Computed values

formula; space group; functional; remark; result; expt.
monoclinic H4 Li2 O6 W1; C2/m, No. 12; HSE; -; calculated minimum direct band gap 4.18 eV; -
CF-type CaAl2O4; -; HSE; -; calculated minimum direct band gap 6.76 eV; -
monoclinic Ga1 K1 Se4 Zr1; C2/m, No. 12; HSE; -; "calculated minimum direct band gap 1.08 eV; density ρ 4.16 g/cm³"; -
trigonal B16 N16 O6 Ti3; P-3, No. 147; HSE; -; calculated minimum direct band gap 2.13 eV; -
V3Si2O8; P21/c; HSE; -; "calculated minimum direct band gap 1.71 eV; density ρ 3.94 g/cm³; energy above the lowest-energy combination of other phases 55 meV/atom"; -
cubic H1 Na1; Pm-3m, No. 221; HSE; -; calculated minimum direct band gap 5.81 eV; -
rhombohedral Be4 Te5 Zn1; R3m, No. 160; HSE; -; "calculated minimum direct band gap 3.11 eV; calculated electronic band gap E_g with SOC included 2.20 eV"; -
orthorhombic Cs1 Ga1 H2; Cmcm, No. 63; HSE; -; "calculated minimum direct band gap 1.57 eV; calculated electronic band gap E_g with SOC included 1.49 eV"; -
LaPS4; I41/acd; HSE; -; "calculated minimum direct band gap 3.51 eV; calculated electronic band gap E_g with SOC included 3.51 eV"; -
SmAgTe2; Pnma; HSE; 4f levels left out; "calculated minimum direct band gap 0.89 eV; calculated electronic band gap E_g with SOC included 0.82 eV"; -
orthorhombic Bi2 Mg1 O5; Pbca, No. 61; HSE; -; "calculated minimum direct band gap 1.68 eV; calculated electronic band gap E_g with SOC included 1.67 eV"; -
SrCuSF; P4/nmm; HSE; -; calculated minimum direct band gap 2.89 eV; band gap 3.1 eV
tetragonal Cu1 In1 Te2; I-42d, No. 122; HSE06+D3; -; "calculated minimum direct band gap 1.21 eV; calculated electronic band gap E_g with SOC included 0.96 eV; density ρ 6.21 g/cm³; energy above the lowest-energy combination of other phases -36 meV/atom"; band gap 0.95 eV (chalcopyrite, 298 K), density 6 g/cm³ (chalcopyrite)
InSbO3; Pnma; HSE06+D3; -; "calculated minimum direct band gap 3.36 eV; calculated electronic band gap E_g with SOC included 3.26 eV; density ρ 6.86 g/cm³; energy above the lowest-energy combination of other phases 97 meV/atom"; -
orthorhombic Ca1 Cl4 Cs2; Pbam, No. 55; HSE; -; calculated minimum direct band gap 6.18 eV; -
monoclinic Be1 In2 S4; Pc, No. 7; HSE; -; calculated minimum direct band gap 2.88 eV; -
Li4Mg9Ta2O16; R-3m; HSE; -; calculated minimum direct band gap 5.73 eV; -
Ti3O4; Pmmm; r2SCAN+U; -; calculated minimum direct band gap 0.68 eV; -
orthorhombic S1 Se3 Sn2; Pmmn, No. 59; HSE; -; calculated minimum direct band gap 1.17 eV; -
Bi3Al5O12; Ia-3d; HSE; -; calculated minimum direct band gap 4.61 eV; -
hexagonal Cu1 La3 Si1 Te7; P63, No. 173; HSE; -; "calculated minimum direct band gap 1.74 eV; calculated electronic band gap E_g with SOC included 1.37 eV"; -
orthorhombic Ca3 Pb1 S4; Cmmm, No. 65; HSE; -; "calculated minimum direct band gap 3.30 eV; calculated electronic band gap E_g with SOC included 2.92 eV"; -
monoclinic Cu1 Li1 Ni2 O8 V2; C2/m, No. 12; HSE; -; calculated minimum direct band gap 2.89 eV; -
monoclinic Ca2 Sn1 Sr1 Te4; Cm, No. 8; HSE; -; "calculated minimum direct band gap 0.96 eV; calculated electronic band gap E_g with SOC included 0.76 eV"; -